Simulation summary

Q: What does r2SCAN meta-GGA give for NaInPb$_{6}$ (Fm$\bar{3}$m, cubic)?
A: The volume is 29.8 Å³/atom.

Q: What does r²SCAN+rVV10 give for Li$_{2}$HgSiTe$_{4}$ (I$\bar{4}$2m, tetragonal)?
A: The volume is 29.9 Å³/atom.

Task: estimate the r2SCAN meta-GGA result for Na$_{6}$Pd$_{2}$As (P$\bar{6}$2m, hexagonal).
Answer: volume 21.4 Å³/atom

Task: estimate the r2SCAN meta-GGA result for zinc tetracyanonickelate(II) (ZnNi(CN)$_{4}$) (Pccm, orthorhombic).
Answer: volume 17.7 Å³/atom

Q: What does r²SCAN+rVV10 give for LiInGeS$_{4}$ (I$\bar{4}$, tetragonal)?
A: The volume is 22.3 Å³/atom.

Task: estimate the r²SCAN+rVV10 result for NaGaI$_{3}$Br (P2$_{1}$2$_{1}$2$_{1}$, orthorhombic).
Answer: volume 36.5 Å³/atom

Task: estimate the DFT (PBE) result for LiGeF$_{3}$ (P6$_{3}$mc, hexagonal).
Answer: volume 14.2 Å³/atom

Task: estimate the r²SCAN+rVV10 result for RbLi₆Te (rubidium lithium telluride) (P4/mmm).
Answer: volume 30.8 Å³/atom

Q: What does HSE06 hybrid DFT give for CaIn2O4 (Fd-3m)?
A: The volume is 14.2 Å³/atom.

Q: What does DFT (PBE) give for CsSn2As2 (R-3m)?
A: The volume is 31.9 Å³/atom.

Q: What does r²SCAN+rVV10 give for HgIn$_{2}$NbF$_{6}$ (R$\bar{3}$, rhombohedral)?
A: The volume is 17.6 Å³/atom.

Q: What does r2SCAN meta-GGA give for NaMgCoH$_{6}$ (F$\bar{4}$3m, cubic)?
A: The volume is 7.8 Å³/atom.

Task: estimate the r2SCAN meta-GGA result for Cu$_{5}$Al (P$\bar{6}$2m, hexagonal).
Answer: volume 11.8 Å³/atom

Task: estimate the r2SCAN meta-GGA result for Hg$_{8}$Sb$_{3}$O$_{4}$F$_{15}$ (P1, triclinic).
Answer: volume 19.5 Å³/atom

Q: What does r2SCAN meta-GGA give for NaCa$_{2}$AuBi$_{2}$ (P3m1, trigonal)?
A: The volume is 27.7 Å³/atom.

Q: What does r2SCAN meta-GGA give for CoBe3Zn2 (R-3m)?
A: The volume is 10.0 Å³/atom.

As measured, PrCu2In (Fm-3m) has a volume of 19.40 Å³/atom (diffraction).
Task: estimate the r2SCAN meta-GGA result for L21 PrCu₂In.
Answer: volume 19.5 Å³/atom

Task: estimate the DFT (PBEsol) result for SrTc$_{2}$P$_{2}$ (I4/mmm, tetragonal).
Answer: volume 17.7 Å³/atom

Measurements on Na2O (Fm-3m) find a volume of 14.25 Å³/atom (diffraction).
Task: estimate the r2SCAN meta-GGA result for antifluorite disodium oxide.
Answer: volume 14.0 Å³/atom

Q: What does r²SCAN+rVV10 give for K$_{2}$TiO$_{2}$F$_{2}$ (Fmm2, orthorhombic)?
A: The volume is 14.3 Å³/atom.

Task: estimate the HSE06 hybrid DFT result for MgCdSn2O6 (R3).
Answer: volume 12.1 Å³/atom

Task: estimate the HSE06+D3 result for GeAsH (P3m1, trigonal).
Answer: volume 19.0 Å³/atom

Q: What does r²SCAN+rVV10 give for NbS2ICl (Cm)?
A: The volume is 24.3 Å³/atom.

When TlCuThSe3 (Cmcm) is measured, the volume is 26.79 Å³/atom (100 K, diffraction).
Q: What does r²SCAN+rVV10 give for TlCuThSe3 (Cmcm)?
A: The volume is 26.9 Å³/atom.